| crystal | symmetry | system | theory | remark | result | observed |
|---|---|---|---|---|---|---|
| LiIn3 | Pm-3m | same cell size and shape as YIn3 | r2SCAN | - | longitudinal speed of sound in a polycrystal 2.561 km/s; transverse speed of sound in a polycrystal 1.181 km/s; elastic Debye temperature 136.2 K | - |
| InGaN2 | P3m1 | +3.6% shear strain between [0001] and [1-100] | PBEsol | - | lowest optical phonon at the zone centre (negative if imaginary) 104.4 cm⁻¹ | - |
| Hg2STe | P-4m2 | -1% biaxial strain in the (001) plane | MACE-MPA-0 (machine-learned potential) | - | energy relative to the unstrained cell 0.740 meV/atom; mean in-plane stress, positive in tension -0.370 GPa | - |
| SiGe | Pmna | -2% biaxial strain in the (001) plane | r2SCAN | - | lowest optical phonon at the zone centre (negative if imaginary) 78.95 cm⁻¹ | - |
| Hf4SSe7 | Cm | - | LAK | - | hole mass (harmonic mean over directions) 0.330 m_e | - |
| Bi3SbSe3Te3 | R3m | +3% shear strain between [11-20] and [1-100] | PBE+D3(BJ) | - | mean distance to the nearest neighbour 2.969 Å; shortest distance from Bi to its first shell of neighbours 2.876 Å; longest distance from Bi to its first shell of neighbours 3.210 Å | - |
| LiInO2 | P4/mmm | - | SevenNet-l3i5 (machine-learned potential) | - | formation energy -1.34 eV per atom | - |
| Na2ZnNbO4 | P-6m2 | - | PW91 | - | formation energy -1.82 eV per atom | - |
| TaCrN2 | P4/mmm | - | LDA | - | density of states within about 0.2 eV of the Fermi level 0.470 states/eV per atom; spin polarisation near the Fermi level 3.06 %; largest spin moment on one atom 2.247 μB | - |
| WPtPd2Si4 | Pm | - | PBE | - | volume 15.1 Å³ per atom | - |
| InAlO3 | P63/mmc | pressure: 3 GPa | PBEsol | - | lattice constant a 3.240 Å; lattice constant c 11.85 Å; density 5.853 g/cm³; mean distance to the nearest neighbour 1.931 Å; shortest distance from Al to its first shell of neighbours 1.870 Å; longest distance from Al to its first shell of neighbours 1.874 Å | - |
| Ag2CuSn | P21/m | - | PET-OMAD-S (machine-learned potential) | - | volume 16.7 Å³ per atom | - |
| WSSe | - | 2D sheet, in-plane εxx = εyy = -2.4% | Stillinger-Weber (force field) | without LO-TO splitting | highest zone-center phonon 482 cm⁻¹ | - |
| ZnGa2S4 | Fd-3m | - | HSE06 | - | theoretical smallest direct gap 2.516 eV | - |
| Cd4HfSnO8 | P2/m | -0.5% biaxial strain parallel to (010) | PBE | - | volume 13.3 Å³ per atom | - |
| MgSnH3 | Cmcm | at 4 GPa | PBEsol | - | volume 11.0 Å³ per atom | - |
| CaTiO2Se | P4/mmm | - | HSE06 | - | theoretical smallest direct gap 2.061 eV | - |
| NiAu2InSn | P3m1 | - | PBE | - | density 11.05 g/cm³; mean distance to the nearest neighbour 2.748 Å; lattice constant a 4.496 Å; lattice constant c 5.892 Å; mean distance from the Ni site to its 6 nearest neighbours 2.787 Å | - |
| WTi2ZrN4 | P2/m | - | PET-OMat-S (machine-learned potential) | - | bulk modulus 276 GPa | - |
| Cr3Pt | P63/mmc | - | rVV10 | - | volume 13.0 Å³ per atom | Cr3Pt (Pm-3n): volume = 13.03 Å³/atom (diffraction) |
| SnPb4Si | P3m1 | - | PW91 | - | theoretical band gap 0.00 eV | - |
| Co | Fm-3m | +2.4% biaxial strain in the (001) plane | PW91 | - | theoretical band gap 0.00 eV | unstrained Co (A1, Fm-3m): band gap = 0 eV (metallic, no gap) |
| CoRuSi4 | I41/amd | - | PBEsol | - | density of states within about 0.4 eV of the Fermi level 0.492 states/eV per atom | - |
| In5As2Sb3 | I-4m2 | - | PBE | - | lattice constant a 4.574 Å; lattice constant c 32.18 Å; density 5.371 g/cm³; mean distance to the nearest neighbour 2.774 Å | - |
| α-LiGaO2 | - | uniaxially strained by -1.5% along [0001] | PBE+D3(BJ) | - | lowest optical phonon at the zone centre (negative if imaginary) 231.4 cm⁻¹ | - |
| Cr3Ge | Pm-3m | -2.25% biaxial strain parallel to (111) | PBEsol | - | mean Fermi velocity 2.331 10⁵ m/s; energy relative to the unstrained cell 12.49 meV/atom; mean in-plane stress, positive in tension -7.046 GPa | - |
| MgCdAs2O7 | C2 | same cell size and shape as MgZnAs2O7 | PBE | - | theoretical smallest direct gap 2.658 eV | - |
| AgNiF4 | Cmmm | - | PBE | doubtful | density of states within about 0.2 eV of the Fermi level 0.357 states/eV per atom; spin polarisation near the Fermi level 41.87 % | - |
| ZrWO5 | Pmn21 | - | PBEsol | - | lattice constant a 3.839 Å; lattice constant b 3.906 Å; lattice constant c 13.39 Å; density 5.872 g/cm³; mean distance to the nearest neighbour 1.896 Å | - |
| BiInSe3 | - | 2D sheet, in-plane uniaxial ε = +3.6%, ⊥ shortest lattice translation, other dimensions kept constant | PBE | - | mean distance to the nearest neighbour 2.802 Å; height between the outermost atoms 6.702 Å; shortest distance from Se to its first shell of neighbours 2.739 Å; longest distance from Se to its first shell of neighbours 3.184 Å | - |
| monoclinic ZrO2 | - | -1.6% biaxial strain parallel to (010) | rev-vdW-DF2 | - | hole mass (harmonic mean over directions) 1.454 m_e | - |
| In2GaPSb2 | I-4m2 | - | PBEsol | - | formation energy -0.10 eV per atom | - |